DFT results

Calculations on kotulskite (palladium monotelluride) ((0001)-plane biaxial strain: +0.5%) with WC yield a calculated band gap of 0.00 eV. When unstrained PdTe (P63/mmc) is measured, the band gap is 0 eV (a metal, no gap).
Calculations on silicon(IV) sulfide [Pna2<sub>1</sub>, orthorhombic] with r2SCAN yield a lowest optical phonon at the zone centre (negative if imaginary) of 95.18 cm⁻¹.
With PET-OMat-S (machine-learned potential), we obtain for Hf<sub>2</sub>N<sub>2</sub>Se [Immm, orthorhombic] a bulk modulus of 122 GPa.
Calculations on GeTiO<sub>4</sub> [P2/c, monoclinic] (same cell size and shape as GeSiO<sub>4</sub>) with r2SCAN yield a mean distance to the nearest neighbour of 1.796 Å and a mean distance from the Ti site to its 6 nearest neighbours of 1.877 Å.
Calculations on SrIrIn2 [Cmcm] with r2SCAN yield an energy of formation of -0.52 eV per atom.
With PBEsol, we obtain for SrPtGe<sub>3</sub> [I4mm, tetragonal] (same cell size and shape as SrNiGe<sub>3</sub>) (remark: without LO-TO splitting) a top optical phonon of 267 cm⁻¹.
Calculations on Cu<sub>2</sub>HfTe<sub>3</sub> [P2<sub>1</sub>/m, monoclinic] with HSE06 yield a calculated smallest direct gap of 0.667 eV.
Calculations on ZrW2Mo2C5 [P3m1] with PBEsol yield an elastic constant C33 of 838.5 GPa, an elastic constant C44 of 173.3 GPa, a Poisson's ratio (Hill average) of 0.250, a longitudinal speed of sound in a polycrystal of 7.413 km/s, a transverse speed of sound in a polycrystal of 4.279 km/s and an elastic Debye temperature of 642.0 K.
Calculations on Al2SeSBr2 [P-1] with LDA (remark: doubtful: it relaxed to a cell whose proportions differ from the given one's by over 8%) yield an energy of formation of -1.24 eV per atom.
Calculations on Ga<sub>2</sub>BP<sub>3</sub> [P3m1, trigonal] with PBEsol yield a transverse speed of sound in a polycrystal of 4.072 km/s and an elastic Debye temperature of 521.1 K.
Calculations on HfMoS<sub>2</sub>Te<sub>2</sub> [P-3m1, trigonal] with r²SCAN+rVV10 (remark: doubtful: it relaxed to a cell whose proportions differ from the given one's by over 8%) yield a net moment of 0.00 μB per atom.
With PET-OMat-S (machine-learned potential), we obtain for MoRhNi [P6<sub>3</sub>/mmc, hexagonal] an energy of formation of 0.05 eV per atom.